Calculated properties

## Co4Sn5 intermetallic (P4/mmm)
r2SCAN meta-GGA results
remark: the magnetic order is undecided
net magnetization: 0.0 μB per atom

## francium platinum thallium antimonide FrPtTlSb2 (Cmcm)
r2SCAN meta-GGA results
cell volume per atom: 38 A^3/atom

## ruthenium telluride Ru3Te5 (P2_1/c)
r²SCAN+rVV10 results
ΔHf: -0.3 eV per atom

## HfMoO5 (Pnma)
r2SCAN meta-GGA results
net magnetization: 0.0 μB per atom

## yttrium titanium antimonide Y4TiSb5 (Pmma)
r²SCAN+rVV10 results
mass density: 5.62 g/cm^3
E_hull (compound itself excluded from the hull): 142 meV/atom
atomisation energy per atom: 4.72 eV per atom
density of states at the Fermi energy: 0.12 per eV per atom

## Ga2SiO5 (Pnma)
r2SCAN meta-GGA results
ΔHf: -2.4 eV per atom

## Fe2Ni2Ir intermetallic (P4_2/mnm)
r2SCAN meta-GGA results
largest atomic magnetic moment: 3.21 μ_B
volume magnetization μ0M: 1.64 T
Fermi-level spin polarization magnitude: 26 %
magnetic energy difference ΔE = E_other − EFM (lowest-energy other order): 30 meV per magnetic atom

## titanium molybdenum nitride Ti2MoN4 (Pnnm)
r2SCAN meta-GGA results
cell volume per atom: 10 A^3/atom

## ruthenium iridium oxide RuIr2O7 (P2_1/c)
r²SCAN+rVV10 results
cell volume per atom: 11 A^3/atom

## MgTa intermetallic (P4/mmm)
r2SCAN meta-GGA results
cell volume per atom: 19 A^3/atom

## Co10Be11Al5 intermetallic (P4/mmm)
r2SCAN meta-GGA results
net magnetization: 0.0 μB per atom

## CoPt4Al3 intermetallic (I4/mmm)
r2SCAN meta-GGA results
elastic shear modulus: 88 GPa
E-modulus: 232 GPa

## copper cobalt scandium oxide Cu2CoScO5 (Pc)
r²SCAN+U results
cell volume per atom: 11 A^3/atom

## Al2Zn2HgNb2Si2 (Cmcm)
r2SCAN meta-GGA results
cell volume per atom: 16 A^3/atom

## yttrium zirconium telluride YZr2Te3 (Amm2)
r²SCAN+rVV10 results
remark: the magnetic order is undecided
net magnetization: 0.1 μB per atom

## Au5SbS4 (R3)
r²SCAN+rVV10 results
cell volume per atom: 26 A^3/atom

## Fe8ScTb2PrSi4C4 (C2/c)
r2SCAN meta-GGA results
elastic shear modulus: 75 GPa
E-modulus: 192 GPa

## ScAs3Se6 (Pm)
r²SCAN+rVV10 results
ΔHf: -0.6 eV per atom

## barium scandium telluride Ba2Sc2Te5 (Cmc2_1)
r2SCAN meta-GGA results
mass density: 5.12 g/cm^3
E_hull (compound itself excluded from the hull): 68 meV/atom
atomisation energy per atom: 4.30 eV per atom

## MgSiO3 (Cmme)
r2SCAN meta-GGA results
calculated band gap: 5.0 eV
measured: MgSiO3 (enstatite, Pbca): band gap = 8.8 eV (300 K, normal-incidence specular reflectance)

## Rh2Si3Bi (P2_1/m)
r2SCAN meta-GGA results
calculated band gap: 0.0 eV

## Sb3S4 (Pnma), without spin polarization
r²SCAN+rVV10 results
calculated band gap: 0.0 eV

## VCdCaO3Te (P2_1)
r²SCAN+rVV10 results
mass density: 4.47 g/cm^3
E_hull (compound itself excluded from the hull): 91 meV/atom
atomisation energy per atom: 5.05 eV per atom

## Nb2RuRh4Pt intermetallic (I4/mmm), (101)-oriented surface
r2SCAN meta-GGA results
surface energy per unit area: 2.5 J/m2

## La2BN3 (Cmcm)
r2SCAN meta-GGA results
calculated minimum direct energy gap: 0.65 eV

## vanadium rhenium osmium germanide VReOsGe (F-43m)
r2SCAN meta-GGA results
K0: 296 GPa

## cobalt palladium thallium arsenide Co2Pd5TlAs2 (I4/mmm)
r2SCAN meta-GGA results
largest atomic magnetic moment: 1.00 μ_B
volume magnetization μ0M: 0.00 T
Fermi-level spin polarization magnitude: 0.00 %
magnetic energy difference ΔE = E_other − EFM (lowest-energy other order): -11 meV per magnetic atom

## Fe6Be7 intermetallic (R-3m)
r2SCAN meta-GGA results
cell volume per atom: 9 A^3/atom

## Co3Rh4Pt intermetallic (R-3m)
r2SCAN meta-GGA results
net magnetization: 1.1 μB per atom

## indium molybdenum oxide In2MoO5 (C2/c)
r²SCAN+U results
largest atomic magnetic moment: 1.12 μ_B
volume magnetization μ0M: 0.00 T
magnetic energy difference ΔE = E_other − EFM (lowest-energy other order): -7 meV per magnetic atom

## hafnium fluoride HfF4 (I4/mmm)
r²SCAN+rVV10 results
cell volume per atom: 13 A^3/atom
measured: HfF4 (C2/c): volume = 11.89 Å³/atom (diffraction)

## Zr3NS4O17F5 (P1), start: HSE06
G₀W₀@HSE06 results
min. Eg^dir (G0W0, HSE06 start): 5.67 eV
minimum direct gap minus fundamental gap (G0W0 on HSE06): 0.01 eV